Within DFT (LDA), Ag2ZnSnS4 (I-42m) (remark: without LO-TO splitting) is found to have a highest phonon wavenumber at q = 0 (without LO–TO splitting) of 332 cm⁻¹.
Ti2Sn (P-62m) was studied in HSEsol, where its V/N equals 17.9 Å^3/atom. When Ti2Sn (P63/mmc) is measured, the volume is 17.81 Å³/atom (diffraction).
Al$_{4}$S$_{2}$Te$_{3}$Se (#1) was studied in SCAN+rVV10, where its electron band mass equals 0.38 m_0.
K2TeI6 (Fm-3m) was studied in EV93, where its average electronic part of the relative permittivity equals 4.859, its directionally averaged long-wavelength refractive index equals 2.204 and its extraordinary minus ordinary refractive index equals 0.000.
thallium lead iodide (#140) was studied in DFT (LDA) (remark: doubtful: it includes the strain energy of another functional's geometry), where its enthalpy of formation equals -0.76 eV per atom.
Within DFT-PBEsol, TaTiGe2Si2 (C2) is found to have a V/N of 14.8 Å^3/atom.
Within PET-OMat-S (machine-learned potential), Fe$_{2}$SnGe (#123) is found to have an enthalpy of formation of 0.23 eV per atom.
Within hybrid DFT (HSE06), TiTaWPt (#216) is found to have a lowest zone-centre optic mode frequency (negative when imaginary) of 144.0 cm⁻¹.